First-principles data

HSE06 gives KBaPO4 in Pnma, no. 62 a theoretical bandgap of 7.03 eV.
r2SCAN+rVV10 predicts that triclinic WO3 in P-1 has a self-trapped hole level depth of 1.40 eV and an EST (hole) of 0.46 eV.
HSE06 with spin-orbit coupling where it matters, over all directions predicts that In2TiO5 in Pnma, no. 62 has an electron band mass of 0.33 m_e.
r2SCAN gives In6TeO12 in R-3 a volumetric mass density of 7.16 g/cm^3, a ΔE vs. competing phases of 4 meV per atom and a cohesive energy of 4.39 eV atom⁻¹.
r2SCAN predicts that interstitial Si in Sr2RhO3 in Immm has a change in cell volume induced by one extra silicon atom of 25.5 Å³ and a total magnetic moment of the cell with one extra Si atom relative to the pristine cell of 2.67 μB.
r2SCAN+U predicts that NiGeF6 in R-3 has a maximum local magnetic moment of 1.77 μB, a magnetization of 0.00 T and an E(lowest non-FM order) − E(FM) of -1 meV per magnetic atom.
r2SCAN, against HSE06's band edges predicts that Cu on Pt's site in PtN2 in Pa-3 has a depth of the donor charge transition level from the CBM of 1.75 eV, an acceptor ionisation energy (EA − EV) of 0.84 eV and a depth of the defect's deepest level from the nearer band edge of 0.84 eV.
PBEsol predicts that ZrAuGa2 in P4/mmm, no. 123 has a K0 of 130 GPa.
r2SCAN gives a dilute Cr solute in Co21Al2B6 in Fm-3m a dissolution energy of chromium of 0.04 eV, a solution energy of Cr referenced to its chemical potential at saturation of 0.32 eV and a V(cell with one Cr solute) − V(pristine cell) of -0.6 Å³.
DD-RSH-CAM with spin-orbit coupling predicts that YWN3 in C2/c, no. 15 has a theoretical DD-RSH-CAM direct–fundamental gap difference Eg,dir − Eg of 0.16 eV.
r2SCAN with the RPA's correction gives CaPt3 in Pm-3m, no. 221 a mean formation energy of a set of vacancies (RPA-corrected) of 1.15 eV.
r2SCAN+U, at the ground state's structure predicts that La2Si3O9 in P-1, no. 2 has a Ce(III) 5d level depth below EC (est.) of 0.70 eV.
In experiments on YAsO4 (I41/amd), the highest zone-centre phonon is 888 cm⁻¹ (powder, Raman). r2SCAN gives chernovite (YAsO4) (remark: without LO-TO splitting) a highest phonon wavenumber at q = 0 (without LO–TO splitting) of 887 1/cm.
r2SCAN gives LuCoAl in Amm2 a shear modulus G of 55 GPa and a Young's modulus of 138 GPa.
r2SCAN predicts that LiSmW2O8 in P-1, no. 2 has a shear modulus G of 45 GPa and a Young's modulus of 115 GPa.
r2SCAN predicts that Nb7Ga24Sb in P4/mmm has an E_form of -0.18 eV atom⁻¹.
r2SCAN+U gives NaFe(SO4)F in C2/c, no. 15 a volumetric mass density of 3.36 g/cm^3 and a ΔE vs. competing phases of -15 meV per atom.
r2SCAN+rVV10 predicts that a (100)-oriented CuGaGeTe4 surface in I-4, no. 82 has a γ_surf of 0.48 J m⁻².
r2SCAN predicts that a (213)-oriented Nb2Mo surface in I4/mmm, no. 139 has a WF of 3.81 eV.
r2SCAN+rVV10 predicts that NbSi in Cmcm, no. 63 has a volumetric mass density of 6.58 g/cm^3, a ΔE vs. competing phases of 43 meV per atom, a cohesive energy of 6.42 eV atom⁻¹ and a DOS at the Fermi level of 0.51 per eV per atom.
r2SCAN gives Sr3Ga4O9 in R32, no. 155 a cell volume per atom of 11.9 A^3/atom.
r2SCAN+rVV10 predicts that CuGePSe in R3m, no. 160 has an elongation of the Wulff shape of 1.13, an ECS flatness of 1, a Wulff area fraction of the main facet family of 34 %, a surface energy weighted by Wulff facet area fractions of 0.72 J m⁻², a formation energy ΔEf for a 5 nm crystallite of -0.078 eV atom⁻¹ and a particle sphericity from the Wulff construction of 0.94.
r2SCAN gives the (10-10) surface of Ta3Fe8Ga in P3m1 a γ_surf of 2.56 J m⁻².
r2SCAN predicts that the (201) surface of CaBiS2I in C2/m (remark: perhaps lowered by a distortion) has a γ_surf of 0.29 J m⁻².